formula; space group; system; functional; remark; result; measured
Al4 As3 Ga1 P2; I4̄m2, #119; -; r2SCAN; -; "a-axis lattice constant 3.954 angstrom; lattice constant c 27.97 angstrom; crystal density 3.526 g cm⁻³; average nearest-neighbor distance ⟨d_NN⟩ 2.416 angstrom; minimum first-shell coordination distance d_min of Ga 2.390 angstrom; distance from gallium to the furthest atom in its first coordination sphere 2.390 angstrom"; -
Nb1 V4 Zr1; F4̄3m, #216; -; r2SCAN; -; "a-axis lattice constant 7.226 angstrom; crystal density 6.830 g cm⁻³; average nearest-neighbor distance ⟨d_NN⟩ 2.698 angstrom; minimum first-shell coordination distance d_min of V 2.549 angstrom; distance from vanadium to the furthest atom in its first coordination sphere 2.560 angstrom"; -
Ce1 O4 Sn1; P4/mmm, #123; biaxially strained by -1.5% in the (001) plane; HSE06; -; "a-axis lattice constant 3.648 angstrom; lattice constant c 5.296 angstrom; crystal density 7.605 g cm⁻³; average nearest-neighbor distance ⟨d_NN⟩ 2.224 angstrom; minimum first-shell coordination distance d_min of Ce 2.301 angstrom; distance from cerium to the furthest atom in its first coordination sphere 2.301 angstrom"; -
Al3 Cu2 Ni1 Zr3; P6̄2m, #189; -; r2SCAN; -; "a-axis lattice constant 6.520 angstrom; lattice constant c 3.973 angstrom; crystal density 6.134 g cm⁻³; average nearest-neighbor distance ⟨d_NN⟩ 2.571 angstrom"; -
Au3 Sc4 Tl1; R3̄m, #166; at p = 3 GPa; r2SCAN; -; "a-axis lattice constant 4.814 angstrom; lattice constant c 23.52 angstrom; crystal density 10.29 g cm⁻³; average nearest-neighbor distance ⟨d_NN⟩ 2.880 angstrom; mean bond length between the Tl site and its 14 nearest neighbours 3.146 angstrom"; -
Cd7 S4 Se3; Imm2, #44; -; HSE06; -; "a-axis lattice constant 4.239 angstrom; unit cell dimension b 29.68 angstrom; lattice constant c 5.995 angstrom; crystal density 5.074 g cm⁻³; average nearest-neighbor distance ⟨d_NN⟩ 2.573 angstrom; mean Se–neighbor distance (4 nearest neighbors) 2.648 angstrom"; -
B4 Nb3; Immm, #71; biaxially strained by -0.8% in the (100) plane; r2SCAN; -; "a-axis lattice constant 3.158 angstrom; unit cell dimension b 3.277 angstrom; lattice constant c 13.98 angstrom; crystal density 7.392 g cm⁻³; average nearest-neighbor distance ⟨d_NN⟩ 2.062 angstrom; minimum first-shell coordination distance d_min of Nb 2.355 angstrom"; "B4 Nb3 (Immm): a = 3.137, b = 3.305, c = 14.82 Å (diffraction, on the paper's own axes); unstrained B4 Nb3 (Immm): density = 7.3 g/cm³"
Bi2 Cu1 O6 Ru1; R3, #146; at p = 2 GPa; PBEsol; not the ground state; "a-axis lattice constant 5.614 angstrom; crystal density 9.286 g cm⁻³; average nearest-neighbor distance ⟨d_NN⟩ 2.055 angstrom; minimum first-shell coordination distance d_min of Ru 1.965 angstrom; distance from ruthenium to the furthest atom in its first coordination sphere 1.993 angstrom; relative volume change -7.222 %"; -
Au1 Ga1; Pnma, #62; -; PBEsol; -; "a-axis lattice constant 6.053 angstrom; unit cell dimension b 3.634 angstrom; lattice constant c 6.321 angstrom; crystal density 12.74 g cm⁻³; average nearest-neighbor distance ⟨d_NN⟩ 2.598 angstrom"; a = 6.267, b = 3.421, c = 6.397 Å (diffraction, on the paper's own axes)
B2 N1 P1; P4̄m2, #115; at p = 6 GPa; r2SCAN; -; "a-axis lattice constant 2.877 angstrom; lattice constant c 4.106 angstrom; crystal density 3.254 g cm⁻³; average nearest-neighbor distance ⟨d_NN⟩ 1.722 angstrom; minimum first-shell coordination distance d_min of B 1.672 angstrom; distance from boron to the furthest atom in its first coordination sphere 1.874 angstrom"; -
O1 Sc2 Zr1; Cmmm, #65; -; r2SCAN; -; "a-axis lattice constant 4.845 angstrom; unit cell dimension b 9.110 angstrom; lattice constant c 3.190 angstrom; crystal density 4.649 g cm⁻³; average nearest-neighbor distance ⟨d_NN⟩ 2.230 angstrom"; -
Si1 Zr2; I4/mcm, #140; biaxially strained by +1.6% in the (001) plane; r2SCAN; -; "a-axis lattice constant 6.734 angstrom; lattice constant c 5.250 angstrom; crystal density 5.873 g cm⁻³; average nearest-neighbor distance ⟨d_NN⟩ 2.780 angstrom; minimum first-shell coordination distance d_min of Si 2.625 angstrom; distance from silicon to the furthest atom in its first coordination sphere 2.857 angstrom"; "unstrained Si1 Zr2 (CuAl2 type, I4/mcm): a = 6.568 Å; unstrained Si1 Zr2 (I4/mcm): density = 5.99 g/cm³"